DFT-r2SCAN gives the (110) surface of ZnBeS2 (I-42d) a surface energy of 0.6 J/m².

DFT-PBEsol gives Zr$_2$B$_2$C (R$\bar{3}$m) a heat of formation of -1.0 eV/atom.

AMSET, without screening, in r2SCAN with spin-orbit coupling predicts that CdSb2 (I4122) (temperature: 300, carriers: holes, doping: 19) has an AMSET hole drift mobility at T = 300 K of 218 cm²/Vs, a p-type Seebeck coefficient S (10¹⁹ cm⁻³, 300 K, AMSET) of 210 μV/K and a maximum p-type power factor at 300 K from AMSET of 42.7 μW/(cm K²).

r2SCAN+rVV10 predicts that In$_3$GaS$_4$(11$\bar{2}$0) (R3m) has a surface energy of 1.0 J/m².

DFT-r2SCAN predicts that ScAsS4 (P-1) has a calculated Kane energy at the minimum direct band gap of 0.00 eV.

DFT-HSE06 predicts that Sb$_3$O$_3$(BO$_3$) (P2$_1$) has a calculated E$_g$^dir of 3.84 eV.

DFT-HSE06 gives Cd$_2$TaNbO$_6$ (P3) a calculated E$_g$ of 2.9 eV.

Boltzmann equation in r2SCAN gives In$_4$Ga$_3$N$_7$ (P3$_1$) (temperature: 300) an orientation-averaged phonon thermal conductivity at 300 K from r²SCAN Boltzmann transport calculations of 37.10 W/mK, a r2SCAN BTE phonon thermal conductivity κ$_{ph}$ in the direction of poorest heat conduction at 300 K of 36.75 W/mK, a lattice thermal conductivity anisotropy ratio κ$_{max}$/κ$_{min}$ at 300 K (BTE, r2SCAN) of 1.03, a mean relative phonon linewidth at 300 K (BTE, r2SCAN) of 0.28 % and a coherence fraction κ$_C$/(κ$_P$ + κ$_C$) at 300 K from r2SCAN BTE calculations of 0.68 %.

DFT-r2SCAN gives ScMgAu$_2$ (Fm$\bar{3}$m) a resistivity ρ at 300 K of 13 μΩ cm.

DFT-r2SCAN gives RuOs$_3$Si$_4$ (R3) a ρ of 12.18 g/cc and a ΔE vs. competing phases of -4 meV per atom.

DFT-r2SCAN predicts that MgBeSe$_2$(110) (I$\bar{4}$2d) has a surface energy of 0.5 J/m².

Boltzmann equation in r2SCAN+rVV10 predicts that Rb$_3$In$_{10}$Sb$_7$ (Cc) (temperature: 150) has a mean relative phonon linewidth at 150 K (BTE, r2SCAN) of 4.50 % and a coherence fraction κ$_C$/(κ$_P$ + κ$_C$) at 150 K from r2SCAN BTE calculations of 26.08 %.

G0W0 from r2SCAN predicts that MoO3 (Pmc21) (gap: G0W0) has a calculated smallest direct gap from G₀W₀, neglecting the electron–hole interaction of 3.59 eV.

Boltzmann equation in r2SCAN gives BaMn$_2$As$_2$ (I4/mmm) (temperature: 300) (remark: without scattering by spins) an orientation-averaged phonon thermal conductivity at 300 K from r²SCAN Boltzmann transport calculations of 4.09 W/mK, a smallest principal value of the lattice thermal conductivity tensor at 300 K calculated with the r²SCAN functional of 2.60 W/mK and a ratio of the largest to the smallest principal lattice thermal conductivity at 300 K calculated with r2SCAN of 1.9.

r2SCAN+D4 predicts that 2H β-GaSe has a calculated E$_g$ of 1.4 eV. In experiments on it, the band gap is 2.0 eV.

a fit to the RPA's screening (on r2SCAN's bands) predicts that α-NbO2 (I41/a) has an inverse range of the dielectric screening of 1.38 Å⁻¹.

r2SCAN+U+rVV10 gives CuZn$_4$O$_5$ (I$\bar{4}$) an atomic volume of 11 A^3/atom.

DFT-HSE06 predicts that SrNb$_2$O$_4$ (Pbcm) has a calculated E$_g$^dir of 2.20 eV, a ρ of 6.05 g/cc and a ΔE vs. competing phases of -49 meV per atom.

DFT-r2SCAN predicts that LaRh$_3$O$_6$ (C2/m) has a total magnetic moment per atom of 0.0 μB/atom.

DFT-r2SCAN predicts that Sr$_2$AgHgCdV$_3$O$_{12}$ (Ibca) (temperature: 300) has a lattice contribution to the c-axis thermal conductivity at 300 K from Boltzmann transport theory at the r2SCAN level of 0.90 W/mK.

DFT-r2SCAN gives the (011) surface of IrAlSi (Aea2) (remark: may be polar) a surface energy of 1.7 J/m².

DFT-r2SCAN gives Ba$_4$As$_3$ (I$\bar{4}$3d) (spin-orbit: if heavy) a logarithmic average phonon frequency ω$_{log}$ in r2SCAN, including any spin-orbit correction of 8.9 meV, a clean-limit London penetration depth (r2SCAN, with any spin-orbit correction) of 157 nm, a clean-limit coherence length (r2SCAN, with any SOC correction) of 280 nm and a λ × mean-squared phonon energy from r2SCAN (SOC correction included, if any) of 50 meV².

Boltzmann equation in PET-MAD, on a structure that the potential relaxed and DFT didn't gives Ag2Ba3Te7 (P63/mcm) (temperature: 300) a proportion of lattice thermal conductivity due to interband phonon tunnelling at 300 K (Boltzmann transport, machine-learned interatomic potential) of 39.82 %, a relative weight of the four-phonon channel in the scattering of phonons that carry heat, from MLIP-based Boltzmann transport at 300 K of 14.6 %, a mean free path above which phonons carry half of the heat at 300 K (Boltzmann transport, machine-learned potential) of 11.5 nm, a 300 K lattice thermal conductivity (LTC) along a from the Peierls–Boltzmann equation using a machine-learned potential of 0.36 W/mK, a κ$_{lat}$ along the b axis at 300 K from the phonon Boltzmann equation with a machine-learned potential of 0.36 W/mK and a MLIP-based BTE lattice thermal conductivity along c at 300 K of 0.59 W/mK.

HSE06+D3 gives AtBr (Pnma) a calculated E$_g$ of 2.0 eV.

r2SCAN+rVV10 gives LiAlGe2As4 (I-4) a ρ of 4.42 g/cc, a ΔE vs. competing phases of 29 meV per atom and a cohesive energy of 3.51 eV/atom.

optB86b-vdW predicts that Ag$_2$Bi$_4$O$_6$(CO$_3$) (Fmm2) has a heat of formation of -1.1 eV/atom.

r2SCAN+rVV10 predicts that YRu$_3$Si$_2$ (Cccm) (remark: the magnetic order is undecided) has a total magnetic moment per atom of 0.1 μB/atom.

r2SCAN+rVV10 predicts that the (041) surface of Cs2BaIr (Cmcm) has a work function of 2.1 eV.

DFT-r2SCAN gives KCu2Au3 (P6/mmm) a bulk modulus B of 90 GPa.

r2SCAN+rVV10 gives Li$_{24}$B$_3$As$_3$(PO$_4$)$_8$ (P321) a ρ of 2.57 g/cc, a ΔE vs. competing phases of 108 meV per atom and a cohesive energy of 4.97 eV/atom.

DFT-r2SCAN gives AgZn$_2$GaSe$_4$ (I$\bar{4}$) a calculated E$_g$^dir of 0.99 eV.

DFT-PBEsol predicts that Pd6SiSe2 (P-62m) has a heat of formation of -0.4 eV/atom.